Simulation summary

With HSE06, we obtain for ordered Cd₀.₅Zn₀.₅PbO₂ (space group Imm2) (pressurized to 7.5 GPa) a calculated smallest valence-to-conduction band gap at the same k-point of 2.262 eV.
With PBEsol, we obtain for LuAlB₂O₆ (space group R3̄) (biaxially strained by +2.4% in the (0001) plane) a calculated smallest valence-to-conduction band gap at the same k-point of 5.668 eV.
With HSE06@PBE, we obtain for MgCd₂S₃ (space group P3m1) a calculated smallest valence-to-conduction band gap at the same k-point of 2.547 eV.
Calculations on Be₃Zn₃Se₄Te₂ (space group P3m1) with HSE06 yield a calculated smallest valence-to-conduction band gap at the same k-point of 1.987 eV.
Calculations on ordered RuGe₀.₅Si₀.₅ (space group P2₁) with HSE06 yield a calculated smallest valence-to-conduction band gap at the same k-point of 0.786 eV. In the lab, RuGe0.5Si0.5 (alloy, P213) shows a band gap of 0.2 eV (electrical transport).
Calculations on CaCu₂GeS₄ (space group I4̄2m) with PBEsol+D3(BJ) yield a calculated smallest valence-to-conduction band gap at the same k-point of 1.540 eV.
With HSE06, we obtain for ordered ZnSe₀.₈Te₀.₂ (space group P3m1) a calculated smallest valence-to-conduction band gap at the same k-point of 1.497 eV.
With r2SCANh, we obtain for RbTlHg2Sb2 (space group P-3m1) (on the lattice of CsTlHg2Sb2) a calculated smallest valence-to-conduction band gap at the same k-point of 0.215 eV.
Calculations on a sheet of As5P (+3% biaxial strain in its plane) with HSE06 yield a calculated smallest valence-to-conduction band gap at the same k-point of 0.937 eV.
With HSE06, we obtain for ordered Cd₀.₈Hg₀.₂Se₀.₄Te₀.₆ (space group R3m) (uniaxial strain ∥ [112̄0]: +3.6%) a calculated smallest valence-to-conduction band gap at the same k-point of 0.642 eV, an energy difference ΔE with respect to the unstrained lattice of 5.378 meV/atom and an axial stress under uniaxial loading (tensile positive) of 1.522 GPa.
Calculations on Pb₄H₆Cl₁₀Si₄ (space group P1̄) ([100] axis strained by -3.6%, remaining dimensions unchanged) with r2SCAN+D3(BJ) yield a calculated smallest valence-to-conduction band gap at the same k-point of 2.478 eV.
With HSE06, we obtain for MgIn2SiN4 (space group I-42m) (+2.4% biaxial strain in the (001) plane, other dimensions held) a calculated smallest valence-to-conduction band gap at the same k-point of 2.447 eV, an orientationally averaged effective hole mass (harmonic average) of 0.869 m0, an energy difference ΔE with respect to the unstrained lattice of 15.59 meV/atom and a ⟨σ∥⟩ (tension positive) of 7.822 GPa.
With HSE06, we obtain for SnPtS4 (space group Imma) a calculated smallest valence-to-conduction band gap at the same k-point of 1.995 eV.
With GW (G0W0@r2SCAN), we obtain for SrBi2O6 (space group P-31m) (+3% uniaxial strain along [11-20], other dimensions held) a calculated smallest valence-to-conduction band gap at the same k-point of 2.808 eV and a median optical transition energy of 8.591 eV.
With PBEsol, we obtain for Cs₃Cl₂Br (space group P6̄m2) (uniaxial strain ∥ [0001]: +1.6%) a calculated smallest valence-to-conduction band gap at the same k-point of 4.389 eV.
With DSH, we obtain for CsMg₄SbAs₂ (space group P4/mmm) (biaxially strained by -1% in the (100) plane) a calculated smallest valence-to-conduction band gap at the same k-point of 1.771 eV.